{"formula": "orthorhombic BaCaGe(100) slab", "sg": "Pnma", "case": "17.0 Å slab", "xc": "WC", "IP [eV]": 3.0}
{"formula": "hexagonal Hf6GaBi2(10-10) slab", "sg": "P-62m", "case": "13.1 Å slab", "xc": "DFT-HSE06", "electron work function [eV]": 3.8}
{"formula": "tetragonal ScPd7As2(100) slab", "sg": "I4/mmm", "case": "8.0 Å slab", "xc": "DFT-PBEsol", "electron work function [eV]": 4.5}
{"formula": "trigonal Zr2TiNb3N6", "sg": "P3m1", "case": "point defect Ti_{Nb}^{0} (site 2 of 3), 48-atom cell, chemical potentials of the pure elements", "xc": "r²SCAN+SOC", "formation energy [eV]": -0.8}
{"formula": "Co2P2O7", "sg": "C2/m", "case": "Zn substituting for Co, 1 in 6", "xc": "DFT-r2SCAN", "substitution energy E_sub [eV]": -1.2}
{"formula": "monoclinic Ta3NbC", "sg": "C2/m", "xc": "PET-OMat-S (machine-learned potential)", "atomic volume [Å^3/atom]": 16}
{"formula": "monoclinic In4GaTe3Se2", "sg": "C2/m", "case": "point defect Ga_{Se}^{0}, simulation box of 30 atoms", "xc": "DFT-PBEsol", "mean density of states in a window of roughly ±0.4 eV centred on E_F [states/eV per atom]": 0.355}
{"formula": "orthorhombic LaIrPdSb2", "sg": "Cmme", "case": "point defect P_{Sb} (4-fold site), on 1 of 12 sublattice sites", "xc": "optB88-vdW", "mean density of states in a window of roughly ±0.4 eV centred on E_F [states/eV per atom]": 0.433}
{"formula": "orthorhombic ZrCoSi", "sg": "Pnma", "xc": "DFT-r2SCAN", "heat of formation [eV/atom]": -0.8}
{"formula": "chalcopyrite magnesium silicon phosphide", "case": "point defect Bi_{Si}, on 1 of 10 sublattice sites", "xc": "WC", "calculated largest energy gap near the Fermi level [eV]": 0.788, "calculated energy gap between occupied and unoccupied states [eV]": 0.000, "experiment": "undoped MgSiP2 (chalcopyrite, I-42d): band gap = 2.34 eV (UV-vis-NIR transmittance)"}
{"formula": "rhombohedral Mg2TeCl2", "sg": "R-3m", "case": "point defect Bi_{Te}, on 1 of 7 sublattice sites", "xc": "DFT (LDA)", "remark": "doubtful: it includes the strain energy of another functional's geometry", "substitution energy E_sub [eV]": 2.0}
{"formula": "monoclinic SnPb5S3TeSe2", "sg": "Cm", "xc": "DFT (LDA)", "remark": "doubtful: it includes the strain energy of another functional's geometry", "energy of mixing ΔE_mix (reference states: SnPb5S3Te3 and SnPb5S3Se3, both in space group Cm) [meV/atom]": 0.816}
{"formula": "tetragonal LaY3AgAu", "sg": "I4/mmm", "xc": "DFT-r2SCAN", "speed of sound (longitudinal, polycrystalline) [km s⁻¹]": 3.450, "isotropic aggregate V_S [km s⁻¹]": 1.879, "elastic-constant Debye temperature T_D [K]": 206.5}
{"formula": "hexagonal TaNiCu(11-20) slab", "sg": "P-6m2", "case": "6.2 Å slab", "xc": "rMS-RPBEl", "mean density of states in a window of roughly ±0.2 eV centred on E_F [states/eV per atom]": 1.091}
{"formula": "baddeleyite-type TaNO", "xc": "DFT-PBEsol", "calculated E_g [eV]": 1.9, "experiment": "band gap = 2.29 eV"}
{"formula": "trigonal Pd7Cu4Ga(10-10) slab", "sg": "P-3m1", "case": "7.3 Å slab", "xc": "DFT-PBEsol", "γ_surf [J m-2]": 1.7}